formula  symmetry  system  theory  remark  result  lab value
Ge1 Lu1 S1  P4/nmm  -  DFT (PBEsol)  -  resistivity from phonons at 300 K (in the basal plane) 12.95 μΩ cm; resistivity from phonons at 300 K (along c) 197.2 μΩ cm; electron-phonon coupling constant λ 0.534; electrons' mean free path at 300 K 8.056 nm  -
Li1 Na1 O4 Te1  I-4  +2.4% uniaxial strain along [110]  DFT (PBEsol)  -  computed band gap 2.8 eV  -
C1 Ca2 Ge2 Os2  C2/m  +1.2% shear strain between [010] and [001]  DFT (r2SCAN)  -  density of states within about 0.2 eV of the Fermi level 0.323 states/eV per atom; energy relative to the unstrained cell 0.445 meV/atom; shear stress 0.655 GPa  -
Cd1 F6 Na3  R3  -  SevenNet-l3i5 (machine-learned potential)  -  bulk modulus 38 GPa  -
Al1 Ga1 O3  Cm  -  DFT (r2SCAN)  -  mean electronic relative permittivity 2.747; long-wavelength refractive index (mean over directions) 1.657  -
Ca2 S5 Se1 Zn4  P3m1  -  TASK  -  hole mass (harmonic mean over directions) 0.559 m_e  -
Hf3 Mo2 N6 Zr1  P-6m2  -  DFT (LDA)  -  density of states within about 0.4 eV of the Fermi level 0.525 states/eV per atom  -
rock-salt gallium(III) nitride  -  +2% uniaxial strain along [001]  r2SCAN0  -  computed band gap 2.8 eV  unstrained GaN (wurtzite, P63mc): band gap = 3.5 eV (300 K)
cotunnite-type zirconium oxide  Pnma  -  DFT (PBEsol)  doubtful: two programs disagree under PBEsol  formation energy -3.5 eV per atom  ZrO2 (P21/c): formation enthalpy = -1101 kJ/mol (at 298.15 K)
O1 S2 Sc2  Cmc21  -  HSE06+D3(BJ)  -  volume 16 Å³ per atom  -
Fe1 Hf2 Mn3  R-3m  +1% uniaxial strain along [0001]  hybrid DFT (HSE06)  -  density of states within about 0.2 eV of the Fermi level 0.321 states/eV per atom; spin polarisation near the Fermi level 54.35 %; largest spin moment on one atom 3.834 μB  -
Co2 Fe1 Ru1 Sc2 Zr2  I4mm  +2.4% biaxial strain in the (001) plane  DFT (r2SCAN)  -  lattice constant a 4.600 Å; lattice constant c 12.41 Å; density 6.923 g/cm³; mean distance to the nearest neighbour 2.757 Å; shortest distance from Sc to its first shell of neighbours 2.782 Å; longest distance from Sc to its first shell of neighbours 3.252 Å  -
AgAlCl4 (silver tetrachloroaluminate)  I-4  -  PBE0  -  computed band gap 6.1 eV  -
La1 Ru1 Si3  I4mm  -  PET-OMat-S (machine-learned potential)  -  lowest optical phonon at the zone centre (negative if imaginary) 125.5 cm⁻¹  -
ZnSiSe3  R-3  -  DFT (r2SCAN)  -  mean electron effective mass 0.13 electron masses  -
Al2 As2 In1 P1  I-4m2  -3% uniaxial strain along [110]  DFT (PBEsol)  -  energy relative to the unstrained cell 4.273 meV/atom; uniaxial stress, positive in tension -1.845 GPa  -